Within PBEsol, tetragonal strontium hafnate (+3% biaxial strain parallel to (001), zero out-of-plane strain) (remark: without LO-TO splitting) is found to have a highest Γ-point phonon frequency of 779 cm⁻¹. tetragonal sodium fluoride (space group I4/mmm) was studied in rVV10 (remark: doubtful: two programs disagree under rVV10; without LO-TO splitting), where its highest Γ-point phonon frequency equals 302 cm⁻¹. When NaF (Fm-3m) is measured, the highest zone-centre phonon is 250.5 cm⁻¹. Within GFN1-xTB (tight binding), BP (space group P-6m2) (-3% uniaxial strain along [1-100], other dimensions held) (remark: without LO-TO splitting) is found to have a highest Γ-point phonon frequency of 1001 cm⁻¹. In the lab, unstrained BP (zinc blende, F-43m) shows a highest zone-centre phonon of 794 cm⁻¹ (300 K, Raman scattering). Within PBEsol, hexagonal AgCuZn2 (space group P6_3/mmc) (remark: without LO-TO splitting) is found to have a highest Γ-point phonon frequency of 207 cm⁻¹. Within r2SCAN, GaAl3P2Sb2 (space group P-4m2) (+1% uniaxial strain along [001]) (remark: without LO-TO splitting) is found to have a highest Γ-point phonon frequency of 406 cm⁻¹. Within HSE06, γ-molybdenum monocarbide (space group P-6m2) (+3% biaxial strain parallel to (10-10), zero out-of-plane strain) (remark: without LO-TO splitting) is found to have a highest Γ-point phonon frequency of 570 cm⁻¹. Within PBEsol, trigonal ordered ZnS0.25Se0.75 (space group P3m1) (under 4.5 GPa pressure) (remark: without LO-TO splitting) is found to have a highest Γ-point phonon frequency of 339 cm⁻¹. Within PET-OMAD-S (machine-learned potential), Ti6AuPd (space group Pm-3) (remark: without LO-TO splitting) is found to have a highest Γ-point phonon frequency of 286 cm⁻¹. MgSc2Zr (space group P4mm) was studied in PET-MAD-S 1.6 (machine-learned potential) (remark: without LO-TO splitting), where its highest Γ-point phonon frequency equals 244 cm⁻¹. trigonal TaCrC (space group P3m1) ((11-20) in-plane biaxial strain of +1.5%) was studied in PET-OMat-S (machine-learned potential) (remark: without LO-TO splitting), where its highest Γ-point phonon frequency equals 639 cm⁻¹. Within r2SCAN, Li2AgAuHfS4 (space group I222) (remark: without LO-TO splitting) is found to have a highest Γ-point phonon frequency of 379 cm⁻¹. Within HSE06, monoclinic Y2AgF8 (space group C2/m) (remark: without LO-TO splitting) is found to have a highest Γ-point phonon frequency of 483 cm⁻¹. hexagonal NaAlAsH (space group P6_3mc) (under 12 GPa pressure) was studied in PBEsol (remark: without LO-TO splitting), where its highest Γ-point phonon frequency equals 1770 cm⁻¹. Within r2SCAN, tetragonal NaIn3P2Te2 (space group P-4m2) ((001) in-plane biaxial strain of -2%) (remark: without LO-TO splitting) is found to have a highest Γ-point phonon frequency of 321 cm⁻¹. Within HSE06, cubic SrMgZnAl (space group F-43m) (under 1.5 GPa pressure) (remark: without LO-TO splitting) is found to have a highest Γ-point phonon frequency of 228 cm⁻¹. Within PBEsol, tetragonal Zr4MoPd (space group P4/mmm) (remark: without LO-TO splitting) is found to have a highest Γ-point phonon frequency of 215 cm⁻¹.